Calculated properties

- CoPt2NiSi4 (space group Pm), on the lattice of CoPt2PdSi4: DFT-r2SCAN theoretical energy gap 0.00 eV
- Cd5Zn3S7Se (space group P3m1): HSE06@PBE theoretical direct band gap 1.500 eV
- HfSiC2 (space group P3m1), +1% uniaxial strain along [0001]: MACE-MPA-0 (machine-learned potential) (remark: doubtful: it relaxed to a cell whose proportions differ from the given one's by over 8%) strain energy Es 0.402 meV atom⁻¹, uniaxial stress σ (positive in tension) 0.880 GPa
- Au2PTe3I2 (space group Pm), +2% biaxial strain in the (001) plane: DFT-PBE maximum first-shell bond length around tellurium 2.834 angstrom, ε⊥ (normal to the (001) plane) -2.344 %
- SnZn3O4 (space group P3m1): MACE-MPA-0 (machine-learned potential) atomic volume 13.8 Å^3/atom
- MnCoNi2 (space group Pmmm): PW91 (remark: not the ground state) electronic DOS in a window of about ±0.2 eV centered on the Fermi energy 1.150 states/eV per atom, average band velocity magnitude at EF 2.251 10⁵ m/s, spin polarization near the Fermi level 5.78 %, largest local magnetic moment (spin contribution) 2.667 μ_B
- Cd4SeSTe2 (space group Pm): Stillinger-Weber (force field) atomic volume 29.9 Å^3/atom
- Mg4S2SeTe (space group P2/m): LAK (remark: doubtful: it includes the strain energy of another functional's geometry) relative energy E_rel (reference: Cmmm ordering) -23.60 meV atom⁻¹
- CsTe2O6 (space group R-3m): PET-MAD-S 1.6 (machine-learned potential) (remark: doubtful) atomic volume 15.9 Å^3/atom [experimental value: volume 15.55 Å³/atom (298 K, diffraction)]
- Sn3PbO4 (space group Cm): rev-vdW-DF2 density ρ 7.159 g cm⁻³, average nearest-neighbor distance 2.169 angstrom, lattice parameter a 5.122 angstrom, lattice parameter b 4.713 angstrom, c-axis length 12.06 angstrom, angle between the a and c axes of the conventional cell 91.48 °
- SnGeSi2O8 (space group Cmmm): rigid-ion Morse (force field) lowest optical-branch frequency at the BZ center (negative for an imaginary mode) -121.8 cm-1
- La2Ag4TlCd (space group P4/mmm), +5.4% shear strain between [001] and [110]: DFT-r2SCAN electronic DOS in a window of about ±0.2 eV centered on the Fermi energy 0.624 states/eV per atom, strain energy Es 2.990 meV atom⁻¹, shear stress τ 0.722 GPa